Simulation summary

When Zn4S3Se (P3m1, no. 156) is calculated with Stillinger-Weber (force field), the V/N is 21 Å³/atom.
When rutile titania (P42/mnm, no. 136) (+1.5% equibiaxial strain in (001)) is calculated with PBE, the V/N is 11 Å³/atom. Experiment gives unstrained TiO2 (P42/mnm) a volume of 10.39 Å³/atom (diffraction).
We ran r2SCAN on InSc3N4 (P21/m, no. 11) and found that its E_form is -1.6 eV atom⁻¹.
We ran rev-vdW-DF2 on B3Sb2As (Imm2, no. 44) and found that its E_form is 0.3 eV atom⁻¹.
When WMo3S8 (Pmm2) is calculated with r²SCAN+rVV10, the directionally averaged hole effective mass (harmonic mean) is 0.722 mₑ.
We ran LAK on SnPbCs2Br2Cl4 (I4/mmm, no. 139) and found that its calculated smallest direct gap is 1.608 eV.
We ran GFN1-xTB (tight binding) on Ga2PAs (Pmn21, no. 31) (-1% equibiaxial strain in (001)) and found that its total energy per atom referenced to zero strain is 1.447 meV atom⁻¹ and its mean biaxial stress (tension positive) is -1.004 GPa.
When a free-standing 2D crystal of AgBP2S6 (in-plane εxx = εyy = +0.75%) is calculated with PBE0@PBE, the calculated Eg is 3.0 eV.